Computed values

SrZrN₂ (strontium zirconium nitride) (R3̄m) by DFT (r2SCAN) -> volume per atom 15 Å³/atom
ZnCAs₂ (R3̄m) by DFT (r2SCAN) -> formation enthalpy 0.8 eV per atom
CsRbCaI₄ (cesium rubidium calcium iodide) (I4mm) by DFT (PBEsol) (remark: without LO-TO splitting) -> highest Γ-point phonon frequency 196 cm⁻¹
3R-silver gallium oxide by DFT (LDA) -> formation enthalpy -1.5 eV per atom
W₂FeB₂ (tungsten iron boride) (Immm) by DFT (PBEsol) -> volume per atom 10 Å³/atom
tetragonal zircon BVO (I4₁/amd) by MACE-MPA-0 (machine-learned potential) (remark: without LO-TO splitting) -> highest Γ-point phonon frequency 866 cm⁻¹; vs observed: highest zone-centre phonon = 858 cm⁻¹ (Raman)
RbNaPH (P3m1) by DFT (r2SCAN) -> ρ 2.341 g/cm³, nearest-neighbor distance averaged over all atoms 2.202 Å, cell parameter a 5.034 Å, lattice constant c 4.541 Å, average distance from the Rb site to its 3 nearest neighbors 3.030 Å
Ti₄TaRh₃ intermetallic (P4/mmm), using the Ti₄TaCu₃ cell parameters by DFT (PBEsol) (remark: without LO-TO splitting) -> highest Γ-point phonon frequency 278 cm⁻¹